DFT results

Ti2PbSi3 [Pmmn] was studied in r²SCAN, where its calculated density equals 6.32 g cm⁻³, its energy above the lowest-energy combination of other phases equals 328 meV per atom, its energy of cohesion equals 4.58 eV per atom and its electronic DOS g(E_F) equals 0.45 per eV per atom.
Within r2SCAN0, of the electrons alone, at long wavelengths, grossular garnet Al₂Ca₃Si₃O₁₂ is found to have an optical anisotropy Δn of 0.000 and a refractive index of 1.698. Experimentally, it has a refractive index of 1.735 (grossularite garnet, at 589 nm, natural gem mineral).
Within isotropic Eliashberg theory in r2SCAN, Ta₄N₅ [No. 87] is found to have an isotropic Eliashberg T_c of 11.5 K.
MgLi₂SiTe₄ [No. 121] was studied in a model fitted to full electron-phonon transport (PBEsol, on bands fitted to HSE06's, with spin-orbit coupling), where its peak directionally averaged thermoelectric power factor for electrons, predicted by a model fit to full matrix elements equals 7.7 μW/(cm K²).
Within HSE, GdAsTe [No. 62] is found to have a calculated band gap E_g of 0.5 eV.
Nb₄SiC₃(202̄1) [No. 194] was studied in r²SCAN, where its surface formation energy equals 2.2 J/m^2.
Within HSEsol, Ta₂Cu₃Tl₃S₈ [No. 5] is found to have a magnetization M of 0.0 μB/atom.
Fe₂LaSr₂O₇ [No. 67] was studied in r²SCAN, where its E_form equals -2.6 eV per atom.
wurtzite BP was studied in Boltzmann equation in the hybrid HSE06, where its off-diagonal share of the lattice thermal conductivity at 300 K in an HSE06 BTE calculation equals 0.00 %, its ratio of largest to smallest principal lattice thermal conductivity at 300 K from the phonon Boltzmann equation at the HSE06 level equals 1.24, its lattice thermal conductivity along the least conductive direction at 300 K (BTE, HSE06) equals 408.07 W/mK, its average phonon linewidth-to-frequency ratio at 300 K from the Boltzmann transport equation with HSE06 equals 0.10 % and its orientation-averaged phonon thermal conductivity at 300 K calculated with the HSE06 hybrid functional equals 472.3 W/mK. Measurements on BP (F-43m) find a thermal conductivity of 350 W/(m K) (300 K).
Within HSE, Sc₂PbSe₄ [No. 62] is found to have a calculated band gap E_g of 2.0 eV.
HfZnN₂ [No. 156] (temperature: 300, grain: 2) was studied in HSE, where its lattice contribution to the thermal conductivity at 300 K, maximum over all directions (Boltzmann transport, HSE06) equals 10.59 W/mK, its directionally averaged lattice thermal conductivity κ_L of the isotopically pure crystal at 300 K from the HSE06 phonon BTE equals 10.24 W/mK, its four-phonon scattering rate normalized to the total rate for heat-carrying phonons at 300 K (BTE at the HSE06 level) equals 8.2 %, its mean free path above which phonons carry half of the heat at 300 K (Boltzmann transport, HSE06) equals 40.4 nm, its κ_lat (a axis, 300 K, HSE06 BTE) equals 10.59 W/mK and its b-axis lattice thermal conductivity at 300 K (HSE06, phonon BTE) equals 10.59 W/mK.
Within r²SCAN, Ga₃Sr₃N₅ [No. 15] is found to have an incompressibility of 92 GPa.
Within r²SCAN, RhNi₁₅Ge₄ [No. 123] is found to have a shear modulus μ of 94 GPa and a Young's modulus of 245 GPa.
Within a photodiode's simulation (drift-diffusion, with HSE06's gap and AMSET on r2SCAN's bands), Lu₄Ba₃O₉ [No. 146] is found to have a photodiode 3 dB bandwidth of 1.76 GHz, a bandwidth-efficiency product of 1.76 GHz, a saturation current density J_sat of 358.0 A/cm² and a quantum efficiency at a wavelength of 193 nm of 100 %.
Within r²SCAN, Th3UN6 [R-3] is found to have an incompressibility of 170 GPa.
WMo3 [Fm-3m] was studied in r²SCAN, where its magnetization M equals 0.0 μB/atom.